Simulation summary

- Y2CrMoCSi2 (space group Cm), W substituting for Cr, 1 in 4: PBEsol density of states within about 0.4 eV of the Fermi level 0.391 states/eV per atom
- Ti5Cu3 (space group P4/mmm), neutral Cu vacancy (V_Cu) (site 1 of 2), simulation box of 32 atoms: r2SCAN mean outward shift of the defect site's first shell of neighbours -0.032 Å, largest shift of a host atom 0.077 Å
- LaScNi10 (space group Pmmm), neutral La-on-Ni antisite (site 1 of 5), 24-atom cell, from the pure elements: HSE06 (remark: doubtful: it includes the strain energy of another functional's geometry) defect formation energy 2.1 eV
- La4CoTe2(100) surface (space group I4/mmm), t_film = 4.8 Å: r2SCAN work function 2.8 eV
- In2Al5Sb7 (space group I-4m2), neutral In vacancy, 28-atom cell, from the pure elements: r2SCAN+D3(BJ) (remark: doubtful: it includes the strain energy of another functional's geometry) defect formation energy 3.1 eV
- Ca2CoMoO6 (space group I4/m): r2SCAN density 4.800 g/cm³, mean distance to the nearest neighbour 2.029 Å, lattice constant a 5.352 Å, lattice constant c 7.996 Å, mean distance from Ca to its 12 nearest neighbours 2.744 Å
- wurtz-stannite Ag2CdGeS4, C substitutional on Ge (C_Ge), substituted fraction x = 1/4: r2SCAN+rVV10 calculated widest gap near the Fermi level 1.003 eV, calculated gap between filled and empty levels 1.003 eV; vs experiment: undoped Ag2CdGeS4 (Pna21): band gap 2.32 eV (UV/vis/NIR diffuse reflectance)
- HfO2(110) surface (space group Pca21), t_film = 10.9 Å: HISS calculated smallest direct gap 6.006 eV; vs experiment: bulk HfO2 (phase not stated): smallest direct gap 5.9 eV
- SrCd6ZnAg3 (space group Amm2): PBEsol density of states within about 0.4 eV of the Fermi level 0.397 states/eV per atom, highest zone-centre vibration of the computed cell 157.8 cm⁻¹, energy of mixing from SrCd6Zn4 and SrCd6Ag4 in the P-6m2 structure 0.994 meV/atom
- ScCoBN (space group P4/nmm), Bi substituting for Sc, 1 in 8: r2SCAN+SOC density of states within about 0.4 eV of the Fermi level 0.319 states/eV per atom
- LaYBi (space group P4/nmm): r2SCAN+D3(BJ) density of states within about 0.4 eV of the Fermi level 0.884 states/eV per atom
- ordered Hf2.5Ti0.5CN2 (space group P-3m1), neutral Hf vacancy (V_Hf) (site 2 of 3), 36-atom supercell, referenced to the pure elements: r2SCAN defect formation energy 2.0 eV